iron(II) oxide (FeO) [Cmcm, No. 63] by r²SCAN+U -> density 5.83 g/cm³, energy above competing phases 113 meV/atom; vs observed: FeO (wüstite, NaCl type, Fm-3m): density 5.7 g/cm³ (iron-deficient Fe1-xO)
Fe2Na2OSe2 [I4/mmm, No. 139] by r²SCAN -> density 4.51 g/cm³, cohesive energy 3.82 eV/atom
Co6IrPd [Fm-3m, No. 225] by r²SCAN -> energy of formation 0.02 eV/atom
Mn3Co2Rh4Ge3 [P-3m1] by r²SCAN -> energy of formation -0.47 eV/atom
SrHgSn [P63mc] by r²SCAN -> volume 29.3 Å³/atom
YPdPb [P-62m] by PBEsol, Reuss's bound at 300 K -> Reuss bulk modulus at 300 K by PBEsol 88.9 GPa
CsCuZn2Se3 [P2221] by HSE06 -> energy of formation -0.83 eV/atom
Yb2AlSi2 [P4/mbm] by PBEsol, at 300 K with vibrations -> volume at 300 K with vibrations by PBEsol 19.65 Å³ per atom; vs observed: volume 19.34 Å³/atom (diffraction)
F6KNaZr [P4/nmm, No. 129] by r²SCAN -> net moment 0.00 μB/atom
As2La2Pt [P63/mmc, No. 194] by r²SCAN -> shear modulus 41 GPa, Young's modulus 107 GPa
LaRh2Zn2 [P4/nmm] by r²SCAN -> density 8.50 g/cm³, cohesive energy 4.13 eV/atom, states at Fermi level 0.31 per eV per atom
NaTe4 [P-1, No. 2] by HSE06 -> calculated band gap 0.00 eV